First-principles data

Calculations on ZnLu2O4 in Cmc2_1 with r2SCAN yield a volume of 12 Å³/atom.
With HSE06, we obtain for MnSr3AsF5 in P6_3mc a volume of 19 Å³/atom.
With r2SCAN, we obtain for NaGdCr4S8 in Pmn21 a volume of 18 Å³/atom.
Calculations on BaS3O9 in Imm2 with HSE06 yield a volume of 20 Å³/atom.
Calculations on SrBr2 in Pbca with r2SCAN yield a volume of 34 Å³/atom. As measured, SrBr2 (P4/n) has a volume of 32.22 Å³/atom (diffraction).
With r2SCAN, we obtain for Ni4CaSi in Pnma (spin-restricted) a volume of 14 Å³/atom.
With r2SCAN, we obtain for cryolite-type Na3CuF6 in P21/c a volume of 12 Å³/atom.
With r2SCAN, we obtain for Ir2Sc6B in Immm a volume of 19 Å³/atom.
Calculations on Mg2Y2O5 in R32 with r2SCAN yield a volume of 13 Å³/atom.
With r²SCANh, we obtain for Ga2Be4Ge3SiN10 in P2 a volume of 9 Å³/atom.
Calculations on RhYB2O6 in P2_1/c with r2SCAN yield a volume of 10 Å³/atom.
Calculations on AgCu2Ir in P-3 with r2SCAN yield a volume of 14 Å³/atom.
Calculations on NH4CrCl3 in Pnma with r²SCAN+rVV10 yield a volume of 13 Å³/atom.
With r2SCAN, we obtain for TiZr2Ge3N8 in P2_1/m a volume of 12 Å³/atom.
Calculations on GaAgSiO5 in P1 with r2SCAN yield a volume of 14 Å³/atom.
Calculations on Mn4AlSi3 in Cmcm with r2SCAN yield a volume of 13 Å³/atom.